When UBiTe (P4/nmm) is calculated with TM (remark: doubtful: it includes the strain energy of another functional's geometry), the formation energy is -0.51 eV per atom.
We ran MACE-MPA-0 (machine-learned potential) on MnVRh₂ (P4/mmm) (SL with (m, n) = (1, 1)) (remark: not the ground state) and found that its formation energy is -0.28 eV per atom.
We ran MACE-MPA-0 (machine-learned potential) on In₂SeS (P4/mmm) (SL with (m, n) = (3, 3)) and found that its formation energy is -0.41 eV per atom.
When BaSrMg2O8 (C2) (1 + 1 superlattice) is calculated with DFT-LDA (remark: doubtful: it includes the strain energy of another functional's geometry), the formation energy is -2.09 eV per atom.
We ran r2SCAN meta-GGA on W2SiGe3 (Amm2) and found that its formation energy is 0.04 eV per atom.
When HfFe4Zn (F-43m) is calculated with r2SCAN meta-GGA (remark: doubtful: it includes the strain energy of another functional's geometry), the formation energy is -0.04 eV per atom.
When Sr₄AgAuO₄F₂ (C2/m) is calculated with GGA-PBEsol, the formation energy is -2.37 eV per atom.
Experimentally, PtCu3 (Pm-3m) has a formation enthalpy of -43.19 kJ/mol (powder, direct synthesis calorimetry). When PtCu₃ (R3̄m) is calculated with GGA-PBEsol, the formation energy is -0.06 eV per atom.
We ran SevenNet-0 (machine-learned potential) on CoIn₂ (P4/mmm) and found that its formation energy is 0.00 eV per atom.
When LiAuSe (Cmcm) is calculated with rSCAN (remark: doubtful: it includes the strain energy of another functional's geometry), the formation energy is -0.70 eV per atom.
We ran vdW-DF2 on delafossite CuInO₂ (R3̄m) (remark: doubtful: it includes the strain energy of another functional's geometry) and found that its formation energy is -1.33 eV per atom.
We ran GGA-PBEsol on Cd2ScN (R-3m) and found that its formation energy is 0.35 eV per atom.